Calculations on monoclinic CsRb₂InBr₄ in P2/m (+3.6% [010] uniaxial strain) with PBEsol (remark: without LO-TO splitting) yield a highest phonon wavenumber at q = 0 (without LO–TO splitting) of 102 1/cm.

Calculations on rhombohedral HgGa₄Sb₄Te in R3m (+1% [112̄0] uniaxial strain) with PET-OMat-S (machine-learned potential) yield a strain energy of 0.520 meV per atom and a stress along the uniaxial loading direction (positive for tension) of 0.556 GPa.

Calculations on tetragonal BaIn₂AgZn in I4mm (cell parameters taken from BaMg₂AgZn) with PBEsol yield a frequency of the lowest Γ-point optical mode (negative values denote imaginary frequencies) of 74.66 1/cm.

With PBEsol, we obtain for trigonal InGa₃P₃Sb in P3m1 (remark: without LO-TO splitting) a highest phonon wavenumber at q = 0 (without LO–TO splitting) of 361 1/cm.

With r2SCAN+rVV10, we obtain for tetragonal Au₂MnGeS₄ in I4̄ a cell volume per atom of 21 Å^3/atom.

With r2SCAN, we obtain for tetragonal Ti₂TaN₃ in I4/mmm (remark: without LO-TO splitting) a highest phonon wavenumber at q = 0 (without LO–TO splitting) of 610 1/cm.

With HSE06, we obtain for rhombohedral Sr₂AsCl in R3̄m a cell volume per atom of 32 Å^3/atom.

Calculations on tetragonal Zr₂Cu₂GeSiAs₂ in P4̄m2 with OFR2 (remark: doubtful: it includes the strain energy of another functional's geometry) yield a ΔHf of -0.6 eV per atom.

Calculations on Ba2ScHfO6 in Fm-3m with LDA yield a cell volume per atom of 14 Å^3/atom.

With BEEF-vdW, we obtain for open-framework Si (Si24) (+0.8% [010] uniaxial strain) a computed smallest valence-to-conduction band gap at the same k-point of 0.769 eV. When unstrained Si (Cmcm) is measured, the smallest direct gap is 1.39 eV (powder, optical absorption edge).

Calculations on HgGeF6 in R-3 with PBEsol yield a frequency of the lowest Γ-point optical mode (negative values denote imaginary frequencies) of 97.39 1/cm, an ε∞ (isotropic average) of 2.671 and a zero-frequency electronic refractive index (directional average) of 1.634.

Calculations on tetragonal MgZr₄Zn in P4/mmm with HSE06 yield a density of states N(E) averaged over approximately EF ± 0.2 eV of 0.679 states/eV per atom.

With HSE06, we obtain for rhombohedral Mo₂Cr₃Fe in R3̄m (+3% [112̄0] uniaxial strain) (remark: without LO-TO splitting) a highest phonon wavenumber at q = 0 (without LO–TO splitting) of 355 1/cm.

With HSE06, we obtain for cubic Rb₅Li₃O₄ in P4̄3m a ΔHf of -0.8 eV per atom.

Calculations on rhombohedral ZnCN₂ in R3̄m with DSH yield a computed smallest valence-to-conduction band gap at the same k-point of 5.383 eV.

With r2SCAN+D3(BJ), we obtain for cubic Si₄C₃Ge in P4̄3m (under biaxial strain of +3% in the (001) plane, other dimensions fixed) (remark: doubtful: the k-mesh, or the interpolation on it, may be too coarse) a density of states N(E) averaged over approximately EF ± 0.2 eV of 0.091 states/eV per atom.